Calculated properties

Sr5CaAg4Zn2 in C2/m was studied in DFT-LDA, where its volume equals 25.8 Å³ per atom.

HgCN2 in P21/c (+3% biaxial strain in the (010) plane) was studied in CAM-B3LYP, where its calculated band gap equals 6.45 eV.

TiSn2Se6 in C2/m was studied in r2SCAN+D3(BJ), where its density equals 5.574 g/cm³, its mean distance to the nearest neighbour equals 2.634 Å, its lattice constant a equals 13.86 Å, its lattice constant b equals 3.737 Å, its lattice constant c equals 9.069 Å and its β of the conventional cell equals 105.6 °.

ordered Zn₀.₅Cd₀.₅P₂ in No. 7 (strained +3% in shear between [010] and [001]) was studied in PET-OMat-S (machine-learned potential), where its energy relative to the unstrained cell equals 2.134 meV/atom and its shear stress equals 1.016 GPa.

YGaN₂ in No. 10 was studied in DFT (PBEsol), where its hole mass (harmonic mean over directions) equals 0.354 m_e, its shear modulus (Hill average) equals 76.96 GPa, its Young's modulus (Hill average) equals 201.1 GPa, its Poisson's ratio (Hill average) equals 0.307 and its longitudinal speed of sound in a polycrystal equals 6.545 km/s.

LiHfIrGe in No. 216 was studied in BEEF-vdW, where its bulk modulus equals 151 GPa.

Within r2SCAN meta-GGA, Pb₂Zn₂BiSbF₂ in No. 99 is found to have a volume of 22.3 Å³ per atom.

Hg3STe2 in C2 was studied in HSE06 hybrid DFT, where its lattice constant b equals 4.839 Å, its lattice constant c equals 10.16 Å, its density equals 7.673 g/cm³ and its mean distance to the nearest neighbour equals 2.524 Å.

Ca₂Si₃O₈ in No. 12 was studied in r2SCAN meta-GGA, where its lowest optical phonon at the zone centre (negative if imaginary) equals 117.6 cm⁻¹, its mean electronic relative permittivity equals 3.085 and its long-wavelength refractive index (mean over directions) equals 1.756.

Within DFT (PBEsol), LiTa3O8 in Cm is found to have a calculated band gap of 2.84 eV.

Within HSE06 hybrid DFT, PdNiCuSi in No. 119 is found to have an energy of formation of -0.39 eV per atom.

KLiTl₂O₂ in No. 8 was studied in HSE06 hybrid DFT, where its calculated smallest direct gap equals 2.614 eV, its hole mass (harmonic mean over directions) equals 1.377 m_e, its shear modulus (Hill average) equals 11.46 GPa, its Young's modulus (Hill average) equals 29.10 GPa, its Poisson's ratio (Hill average) equals 0.270 and its longitudinal speed of sound in a polycrystal equals 2.433 km/s.

Hg₄SSe₂Te in No. 25 was studied in HISS, where its calculated band gap equals 0.16 eV.

Within AM05, ZrAg₅ in No. 65 is found to have a density of states within about 0.2 eV of the Fermi level of 0.733 states/eV per atom.

Within M08-HX, CsBe₄As₃ in No. 123 is found to have a calculated smallest direct gap of 3.358 eV.

Within DFT (PBEsol), Sr₂Cr₃As₂O₂ in No. 119 (at p = 4 GPa) is found to have a volume of 15.3 Å³ per atom.

Within r2SCAN+D3(BJ)-ATM, Rb2TeBr5Cl in I4 (remark: doubtful: it includes the strain energy of another functional's geometry) is found to have an energy of mixing from Rb2TeBr6 and Rb2TeCl6 in the I4/m structure of 3.857 meV/atom.

Within r2SCAN meta-GGA, beta-Al2TiO5 in Cmcm is found to have a static permittivity of 14.3.

In₅AlP₄As₂ in No. 156 was studied in DFT (PBEsol), where its elastic constant C33 equals 123.4 GPa, its elastic constant C44 equals 27.43 GPa, its Poisson's ratio (Hill average) equals 0.292, its Vickers hardness (empirical estimate) equals 4.762 GPa, its longitudinal speed of sound in a polycrystal equals 4.744 km/s and its transverse speed of sound in a polycrystal equals 2.572 km/s.

Within HSE06 hybrid DFT, Ba2MnZn2As2O2 in I4/mmm (-1% biaxial strain in the (001) plane) is found to have a calculated band gap of 0.00 eV.

Within r2SCAN+rVV10, 1T-manganese diselenide in No. 164 is found to have a volume of 20.9 Å³ per atom. In experiments on MnSe2 (Pa-3), the volume is 22.02 Å³/atom (diffraction).

LaIrGe3 in I4mm was studied in r2SCAN+rVV10, where its volume equals 19.8 Å³ per atom.

Zn4HgTe5 in R3m was studied in Stillinger-Weber (force field), where its volume equals 29.4 Å³ per atom.

Sn₃Si₂Ge in No. 8 was studied in GFN1-xTB (tight binding), where its highest zone-centre vibration of the computed cell equals 395.0 cm⁻¹ and its energy of mixing from SnGe and SnSi in the Imm2 structure equals -57.20 meV/atom.

Within PET-OMAD-S (machine-learned potential), ScPb₂NbO₆ in No. 38 (remark: without LO-TO splitting) is found to have a top optical phonon of 710 cm⁻¹.

cubic Laves phase LaCo₂ was studied in MACE-MPA-0 (machine-learned potential), where its volume equals 16.4 Å³ per atom.

PtSnTe3S in P3m1 was studied in DFT-LDA, where its density of states within about 0.2 eV of the Fermi level equals 0.514 states/eV per atom.

Within PET-OMat-S (machine-learned potential), Al3As2Sb in P63mc is found to have a shear modulus (Hill average) of 33.48 GPa, a Young's modulus (Hill average) of 84.47 GPa, an elastic constant C11 of 106.8 GPa, an elastic constant C12 of 40.61 GPa, an elastic constant C13 of 27.67 GPa and an elastic constant C33 of 126.0 GPa.

Within r2SCAN+D3(BJ), MoSSe in No. 8 is found to have a calculated smallest direct gap of 1.595 eV.

Within r2SCAN meta-GGA, BeHg₃S₂Se₂ in No. 42 (under biaxial strain of -1% in the (001) plane) is found to have an energy relative to the unstrained cell of 0.918 meV/atom and a mean in-plane stress, positive in tension of -0.616 GPa.

FrRbAg2Te2 in P-3m1 (at 3 GPa) was studied in DFT (PBEsol), where its volume equals 31.8 Å³ per atom.

Within r2SCAN meta-GGA, Ta₂PdSi₂ in No. 71 is found to have a lowest optical phonon at the zone centre (negative if imaginary) of 76.95 cm⁻¹.